Simulation summary

* α-quartz SiO2 in P3121, at 10 GPa: HSE06@PBE calculated minimum direct energy gap 8.309 eV [experimental value: SiO2 (P42/mnm) at ambient pressure: optical gap = 8.75 eV (single crystal, 290 K, optical absorption threshold)]
* WSSe in R3m: PBE0@PBE calculated minimum direct energy gap 3.022 eV [experimental value: WSSe (alloy, P63/mmc): optical gap = 1.77 eV (1 layer, micro-photoluminescence peak)]
* CaCl2 (calcium chloride), ultrathin sheet, in-plane strain: +2.4%, biaxial: HSE06 hybrid DFT calculated minimum direct energy gap 7.306 eV
* B5P3As2 in R3m, No. 160, (0001) biaxial strain, ε_∥ = +3%, ε_⊥ = 0: DFT (PBEsol) calculated minimum direct energy gap 2.319 eV
* BiY3O4Se2 in Amm2, No. 38, (010)-plane biaxial strain: +1%: DFT-LDA calculated minimum direct energy gap 1.908 eV
* ordered GaP0.25As0.5Sb0.25 in Amm2, No. 38, same cell size and shape as In4PAs2Sb: r2SCANh (remark: doubtful: the step to a band edge, which was taken from another method's bands, may not hold here) calculated minimum direct energy gap 0.360 eV
* BiSbTe3 in R3m, No. 160, [11-20], [1-100] shear strain component = +2.25%: r2SCAN+D4 (remark: doubtful: the gap is so narrow that the bands may be crossed or inverted) calculated minimum direct energy gap 0.140 eV
* YScGaN3 (yttrium scandium gallium nitride) in P3m1, No. 156, +1% strain applied along the [11-20] axis: HSE06 hybrid DFT calculated minimum direct energy gap 2.905 eV
* YLuO3 (yttrium lutetium oxide) in P3m1, No. 156, (11-20)-plane biaxial strain: +2%: HSE06@PBE calculated minimum direct energy gap 5.729 eV
* ordered Hf0.5Zr0.5Se2 in C2/m, No. 12, -2% strain applied along the [100] axis: PBE+D3(BJ) (remark: doubtful: the gap is so narrow that the bands may be crossed or inverted) calculated minimum direct energy gap 0.061 eV
* ordered In1.5Ga0.5O3 in R3, No. 146, (0001)-plane biaxial strain: +1%: DFT (PBEsol) calculated minimum direct energy gap 1.112 eV
* ZrSi2O6 in C222, No. 21: r2SCAN meta-GGA calculated minimum direct energy gap 5.823 eV
* cubic TiSrO3 in Pm-3m, No. 221, +1% strain applied along the [001] axis: r2SCAN0 calculated minimum direct energy gap 4.603 eV [experimental value: unstrained TiSrO3 (cubic perovskite, Pm-3m): smallest direct gap = 3.75 eV (Γ-Γ)]
* ordered W0.25Mo0.75SSe in P3m1, No. 156, (0001)-plane biaxial strain: +1%: PBE+D3(BJ) calculated minimum direct energy gap 0.904 eV
* α-Ga2O3, (0001)-plane biaxial strain: +1%: HSE06@PBE calculated minimum direct energy gap 3.905 eV [experimental value: unstrained Ga2O3 (α (corundum), R-3c): smallest direct gap = 5.3 eV]
* ordered In0.5Ga0.5Se, ultrathin sheet: DFT (PBE) calculated minimum direct energy gap 1.519 eV
* ordered Mg0.25Zn0.75S0.5Se0.5 in P3m1, No. 156: DFT-LDA calculated minimum direct energy gap 1.361 eV
* AlVO4 (aluminum vanadium oxide) in P-42_1m, No. 113, under 12 GPa pressure: DFT (PBE) calculated minimum direct energy gap 1.080 eV
* Ga2S3 (gallium sulfide) in Cc, No. 9, same cell size and shape as Ga2Se3: PBE0@PBE calculated minimum direct energy gap 3.114 eV [experimental value: unstrained Ga2S3 (monoclinic, Cc): band gap = 3.05 eV (single crystal, 300 K, thermoreflectance)]
* SnSrHf2O6 (tin strontium hafnium oxide) in Pmm2, No. 25: mBJ calculated minimum direct energy gap 3.953 eV
* MoWTe4 in P-6m2: rVV10 calculated minimum direct energy gap 0.831 eV
* Bi2TaNbO8 in Pm: revTPSS calculated minimum direct energy gap 2.619 eV
* Ga2AlN3 (gallium aluminum nitride) in P3m1, No. 156, (10-10)-plane biaxial strain: -1.6%: WC calculated minimum direct energy gap 2.541 eV [experimental value: Ga2AlN3 (alloy, P63mc): band gap = 4.09 eV (film, photoluminescence peak)]
* Ge3SnTi2O9 in P4/mmm, No. 123: DFT (PBEsol) calculated minimum direct energy gap 2.026 eV
* Pb3HfTi2O9 (lead hafnium titanium oxide) in P4/mmm, No. 123: PBE0 calculated minimum direct energy gap 3.639 eV
* ordered Mo0.25W0.75Se2, ultrathin sheet: DFT (PBEsol) calculated minimum direct energy gap 1.585 eV
* BaSrIn2O5 in Cc, +1% uniaxial strain along [100]: HSE06@PBE calculated minimum direct energy gap 2.189 eV
* ordered In0.5Ga0.5S0.25Se0.75 in P3m1, No. 156, +0.5% strain applied along the [1-100] axis: r2SCAN+D4 calculated minimum direct energy gap 0.912 eV
* GeSi5 in Imm2, No. 44, under 4 GPa pressure: GFN1-xTB (tight binding) calculated minimum direct energy gap 0.715 eV
* GaAgSeTe in Cc, No. 9, (001)-plane biaxial strain: +1.2%: HSE06@PBE calculated minimum direct energy gap 1.115 eV
* ordered In0.5Ga0.5P in Pmc2_1, No. 26: LAK calculated minimum direct energy gap 1.750 eV [experimental value: In0.5Ga0.5P (alloy, F-43m): band gap = 1.9 eV (298 K, direct, random alloy (disordered Ga/In))]
* ordered Cd0.5Zn0.5O in P-4m2, No. 115: HSE06 hybrid DFT calculated minimum direct energy gap 1.446 eV